Calculated properties

Crystal & Symmetry & System & Method & Remark & Result & measured \\
\hline
VAsBr & P3m1 & -1% [1$\bar{1}$00] uniaxial strain & PBE+D3(BJ) & - & volume 19 Å^3/atom & - \\
spinel magnesium gallate & - & under biaxial strain of -2% in the (001) plane & HSE06@PBE & - & calculated energy gap 4.7 eV & - \\
GeSb$_{2}$Se$_{2}$Te$_{2}$ & R$\bar{3}$m & under an applied pressure of 1 GPa & GGA-PBEsol & - & volume 26 Å^3/atom & - \\
CsAu3AsCl & P3m1 & - & GGA-PBE & - & calculated minimum direct energy gap 0.806 eV & - \\
HfSe2 & Fm-3m & - & WC & - & DOS near E$_{F}$ (about ±0.2 eV) 0.297 states/eV per atom; Fermi velocity averaged over the Fermi surface 5.376 10⁵ m/s & - \\
Ta$_{3}$Ni$_{2}$Zn & Fd$\bar{3}$m & - & GGA-PBE & - & length of lattice vector a 11.26 Å & - \\
FeI2 & - & sheet, +0.5% biaxial strain in its plane & HSE06 hybrid DFT & not the ground state; doubtful: the run may have ended in a false, metastable or unconverged electronic or spin state & calculated energy gap 0.0 eV & - \\
Hf3GeO8 & Pmmm & - & PET-OMAD-S (machine-learned potential) & - & volume 10 Å^3/atom & - \\
NbSi$_{2}$CGe$_{2}$ & P3m1 & - & GGA-PBEsol & - & volume 15 Å^3/atom & - \\
Hg$_{2}$Zn$_{5}$S$_{6}$Te & R3m & - & SevenNet-l3i5 (machine-learned potential) & - & C$_{44}$ 15.57 GPa; Poisson's ratio ν$_{H}$ in the Hill approximation 0.358; longitudinal wave velocity of the polycrystalline aggregate 3.928 km s⁻¹; transverse wave speed c$_{T}$ in a polycrystalline solid 1.848 km s⁻¹; Θ$_{D}$ (elastic) 216.5 K & - \\
ZrSiC$_{2}$ & P3m1 & - & GGA-PBEsol & - & volume 13 Å^3/atom & - \\
CGe2Si7 & R3m & - & GGA-PBEsol & - & volume 19 Å^3/atom & - \\
Ba2BiTaO6 & Amm2 & - & HSE06@PBE & - & calculated energy gap 1.7 eV & Ba2BiTaO6 (R-3): band gap = 3.2 eV (film, 40 nm, optical absorption) \\
Ti$_{2}$CN & R$\bar{3}$m & under biaxial strain of +3% in the (0001) plane & r2SCAN meta-GGA & - & DOS near E$_{F}$ (about ±0.2 eV) 0.326 states/eV per atom; Fermi velocity averaged over the Fermi surface 5.946 10⁵ m/s; strain energy 31.83 meV/atom; ⟨σ$_{∥}$⟩ (tension positive) 16.73 GPa & - \\
HfTi4N5 & C2/m & - & SevenNet-l3i5 (machine-learned potential) & - & polycrystalline shear modulus in the Voigt-Reuss-Hill approximation 136.5 GPa; Young's modulus E in the Hill approximation 352.5 GPa & Ti0.8Hf0.2N (alloy, Fm-3m): Young's modulus = 447 GPa (film, Berkovich nanoindentation) \\
PbAl2ZrO6 & R32 & - & SevenNet-0 (machine-learned potential) & - & enthalpy of formation -2.6 eV per atom & - \\